First-principles data

DFT-HSE06 gives CaScLi2Ga2 (space group P-3m1) (on the lattice of CaScCu2Ga2) a theoretical bandgap of 0.00 eV.

In experiments on Mg1 O3 Zn2 (alloy, P63mc), the band gap is 3.99 eV (film, optical transmission). DFT-r2SCAN predicts that Mg1 O3 Zn2 (space group #139) ((001)-plane biaxial strain: +1.5%) has a theoretical bandgap of 2.20 eV.

DFT (LDA) gives Sn3VS7Te (space group P3m1) (on the lattice of Sn3ZrS7Te) a density of states within about 0.4 eV of the Fermi energy of 0.263 states/eV per atom, a spin polarization near the Fermi level of 64.56 % and a max. atomic spin moment ms of 1.394 μB.

rVV10 gives CSe2 (space group Cmce) (at 4.5 GPa) (remark: without LO-TO splitting) a highest optical phonon frequency at Γ of 1228 cm-1.

PBEsol on HSE06 bands with spin–orbit coupling gives rock-salt magnesium monosulfide (space group #225) an electron mobility averaged over all directions at 300 K of 139.5 cm²/Vs.

DFT-HSE06 gives Ca3 Ga6 Li1 Ru2 (space group #160) a heat of formation of -0.41 eV/atom.

rSCAN predicts that Al1 Ga1 N3 Sc1 (space group #107) has a theoretical bandgap of 1.22 eV.

DFT-r2SCAN predicts that Pb3Se4 (space group C2/m) has a Pb-site bond length averaged over the 6 nearest neighbours of 2.987 Å.

MACE-MPA-0 (machine-learned potential) gives Ba1 Mg2 Zn1 (space group #160) a heat of formation of -0.07 eV/atom.

rev-vdW-DF2 gives Al1 Hf1 Ti6 (space group #187) a theoretical bandgap of 0.00 eV.

DFT-PBEsol predicts that Hg2 Mg2 S5 Zn1 (space group #160) ((11-20) biaxial strain, ε∥ = -2.25%, ε⊥ = 0) (remark: without LO-TO splitting) has a highest optical phonon frequency at Γ of 406 cm-1.

SG4 predicts that Au1 Ba1 In1 (space group #187) (cell parameters taken from BaPdIn) has a density of states within about 0.2 eV of the Fermi energy of 0.627 states/eV per atom, a ⟨vF⟩ of 5.575 10⁵ m/s, a directionally averaged bare plasma frequency of 4.750 eV, a free-carrier plasma energy in the ab plane of 4.922 eV, a free-carrier plasma energy in the c direction of 4.388 eV and a ρ0λ averaged over transport directions of 15.01 10⁻¹⁶ Ω m².